First-principles data

tetragonal BaO2 (space group I4/mmm), +3% uniaxial strain along [110]
functional: DFT-PBEsol
mean transverse strain ε_trans: -0.608 %

orthorhombic YAlO3
functional: AM05
remark: doubtful: it includes the strain energy of another functional's geometry
energy per atom referenced to the Pm-3m structure: -133.8 meV atom⁻¹

La2MnVO6 (space group Fm-3m)
functional: DFT-PBE
remark: not the ground state
mass density: 6.616 g/cc
mean distance to the closest neighbouring atom: 2.103 Å
lattice constant a: 7.838 Å
mean V-site bond distance (CN = 6): 1.927 Å

ordered Sn0.5Ge0.25Si0.25 (space group P3m1), +3% axial strain along [0001] at fixed cross-section
functional: DFT-PBE
mean distance to the closest neighbouring atom: 2.647 Å
min. Ge–1NN distance: 2.583 Å
first-shell Ge bond distance (max.): 2.750 Å

ordered AlP0.5As0.5 (space group P3m1)
functional: DFT (LDA)
electron effective mass m*: 0.32 m₀

TaWMoN3 (space group P3m1), +1% biaxial strain parallel to (0001)
functional: DFT-PBE
lattice constant a: 2.936 Å
c-axis lattice parameter: 8.574 Å
mass density: 13.04 g/cc
mean distance to the closest neighbouring atom: 2.202 Å
min. Mo–1NN distance: 2.229 Å
first-shell Mo bond distance (max.): 2.234 Å

CoNi4Si10 (space group R-3m)
functional: BLYP
remark: doubtful: it includes the strain energy of another functional's geometry
formation enthalpy: -0.09 eV per atom

MnHfO3 (space group R3c)
functional: SevenNet-l3i5 (machine-learned potential)
V/N: 12.3 Å3/atom

CO2 (space group P42/mnm), at 9 GPa
functional: DFT-r2SCAN
mass density: 3.138 g/cc
mean distance to the closest neighbouring atom: 1.450 Å
minimum distance from C to any other atom: 1.450 Å
measured: CO2 (dry ice, Pa-3) at ambient pressure: density 1560 kg/m³

In3AlNSb3 (space group Pmm2), +1% biaxial strain parallel to (001)
functional: DFT-PBE
V/N: 29.0 Å3/atom

Ge3In2O6 (space group I4/mmm)
functional: DFT-PBEsol
V/N: 14.2 Å3/atom

HfZr2Ti3N6 (space group Cm), +3% biaxial (001) strain at constant perpendicular cell length
functional: MACE-MPA-0 (machine-learned potential)
energy relative to the unstrained structure: 34.14 meV atom⁻¹
mean in-plane stress (negative in compression): 15.60 GPa

ZrCl4 (space group P2/c), at 3 GPa
functional: r2SCAN+D3(BJ)
lattice constant a: 6.014 Å
lattice parameter b: 6.968 Å
c-axis lattice parameter: 6.033 Å
mass density: 3.245 g/cc
mean distance to the closest neighbouring atom: 2.378 Å
min. Zr–1NN distance: 2.310 Å
measured: ZrCl4 (P2/c): a = 6.361, b = 7.407, c = 6.256 Å (X-ray diffraction, on the paper's own axes); ZrCl4 (monoclinic, P2/c) at ambient pressure: density 2.8 g/cm³

ordered Ge0.25Si0.75 (space group P3m1), pressurized to 0.5 GPa
functional: Tersoff (force field)
remark: without LO-TO splitting
maximum zone-center phonon frequency (no LO-TO splitting): 522 cm⁻¹
measured: Ge0.25Si0.75 (diamond-type random alloy, Fd-3m): highest zone-centre phonon 502 cm⁻¹ (film, 300 K, Raman scattering)

Li4TiV3O10 (space group P-4m2)
functional: PBE+U
maximum local spin moment: 1.050 μB

Ni4B6O15 (space group R3)
functional: PBE+U
maximum local spin moment: 1.630 μB